Computed values

compound, space group, functional, result, experimental value
simulated CH2Br2, -, VASP (vdW-DF2), U_latt 57.7 kJ/mol, -
Cu Σ5(210) GB + O + Ti, -, our DFT code (PBE), work of separation (WoS) 1.79 J m⁻²; energy of segregation -1.94 eV per solute; grain boundary expansion 1.07 angstrom, -
TlBiO2(NO3)2, P2/c, r2SCAN+rVV10, magnetization M 0.00 μB per atom, -
tetragonal CsRu2P2, I4/mmm, DFT (PBE), atomic volume 23.3 Å³/atom, -
AuGa2 (C1) structure at a richness in gallium of 0.8, -, VASP (PBEsol), {100} area fraction 0.388 %; dominant-facet area fraction 63.5 %; spread in work function 72 meV; average surface stress τ_avg 1.41 N/m, -
"AlSb grown at 800 °C with anion share 0.5, incorporating 40% AlAs and 10^19 beryllium atoms per cm³", -, VASP (PBEsol with hybrid band edges), log10 of the hole concentration in cm⁻³ 19.00; solid solubility as log10(atoms/cm³) 18.91; thermodynamic supersaturation 0.0395 eV, -
boehmite (aluminium oxide hydroxide), Cmc2_1, r2SCAN meta-GGA, magnetization M 0.00 μB per atom, -
cubic LuRu, Pm-3m, DFT (PBE), atomic volume 18.6 Å³/atom, volume 18.45 Å³/atom (diffraction)